First-principles data

Q: What does DFT (PBEsol) give for TiSi3O8 (C2/m)?
A: The volume is 8.5 Å³/atom.

Q: What does PET-OMat-S (machine-learned potential) give for HfTi3Si4 (Pm) (uniaxially strained by +1% along [010])?
A: The volume is 15.6 Å³/atom.

Task: estimate the DFT (PBEsol) result for MgZn2O3 (P63mc) (at 6 gigapascals).
Answer: volume 11.4 Å³/atom

Q: What does PBEsol+U give for NaNdO2 (I41/amd) (remark: not the ground state; doubtful: the cell isn't fully relaxed)?
A: The volume is 14.8 Å³/atom.

Q: What does SevenNet-l3i5 (machine-learned potential) give for WTi2VSi4 (Pmm2) (-2.25% (001) biaxial strain) (remark: doubtful: it relaxed to a cell whose proportions differ from the given one's by over 8%)?
A: The volume is 14.1 Å³/atom.

Experiment gives LiNbO3 (R3c) a volume of 10.62 Å³/atom (293 K, diffraction).
Q: What does r2SCAN meta-GGA give for LiNbO3 (C2/m)?
A: The volume is 12.1 Å³/atom.

Measurements on Pd (Fm-3m) find a volume of 14.75 Å³/atom (diffraction).
Task: estimate the GFN1-xTB (tight binding) result for Pd (Fm-3m).
Answer: volume 15.8 Å³/atom

Q: What does PBE+D4 give for In3AlGa2Sb6 (P31m)?
A: The volume is 32.1 Å³/atom.

Task: estimate the WC result for Ba2SnTiO6 (P4/mmm).
Answer: volume 13.4 Å³/atom

In experiments on FeTe (P63/mmc), the volume is 17.67 Å³/atom (diffraction).
Q: What does DFT-LDA give for tetragonal FeTe (P4/nmm)?
A: The volume is 20.7 Å³/atom.

Task: estimate the DFT (PBEsol) result for MgCdTe2 (P3m1) (at 4 gigapascals).
Answer: volume 31.1 Å³/atom

Task: estimate the SevenNet-l3i5 (machine-learned potential) result for Ga2PAs (Pm) (+1.2% (010) biaxial strain).
Answer: volume 22.5 Å³/atom

Q: What does PBE+D3(BJ) give for TiPtS2Se2 (P2/m)?
A: The volume is 19.8 Å³/atom.

Measurements on unstrained NaOH (P21/m) find a volume of 10.98 Å³/atom (diffraction).
Q: What does DFT (PBE) give for monoclinic NaOH (-2% (001) biaxial strain)?
A: The volume is 10.8 Å³/atom.

Experimentally, unstrained ZnS (F-43m) has a volume of 19.78 Å³/atom (diffraction).
Task: estimate the MACE-MPA-0 (machine-learned potential) result for zinc-blende ZnS (F-43m) (-2% uniaxial strain along [111]).
Answer: volume 20.0 Å³/atom

Q: What does CHGNet 0.3.0 (machine-learned potential) give for CuPt-ordered In2AsSb (R3m) (-0.75% (10-10) biaxial strain)?
A: The volume is 32.7 Å³/atom.